Compound; Symmetry; System; Functional; Remark; Calculated band gap [eV]; experiment
Y-Co-Cu compound Y6CoCu5; Immm, no. 71; (001) facet, film thickness 21.6 Å; DFT-HSE06; -; 0.00; -
Y-Hf-Rh compound Y2HfRh2; P4/mbm, no. 127; -; DFT-PBEsol; -; 0.00; -
Ti-Ni-Al compound TiNiAl2; P3m1, no. 156; (11-20) facet, film thickness 5.6 Å; DFT-HSE06; -; 0.00; -
(100) Ba3GeO surface; Pnma, no. 62; film thickness 15.1 Å; DFT-PBEsol; doubtful: the gap is so narrow that the bands may be crossed or inverted; 0.11; bulk Ba3GeO (orthorhombic inverse perovskite, Pnma): band gap = 0.58 eV (ceramic, 300 K, diffuse reflectance)
scandium telluride (Sc3Te4); C2/m, no. 12; (001) facet, film thickness 18.8 Å; DFT-HSE06; -; 0.00; -
CdAg2SiSe2Te2; Fmm2, no. 42; -; DFT-HSE06; -; 0.89; -
Tl2ReBr6; C2/m; -; HSEsol; not the ground state; 1.92; -
SrMgZn2F8; Cmmm; (010) surface, 3.5 Å film; DFT-PBEsol; -; 3.69; -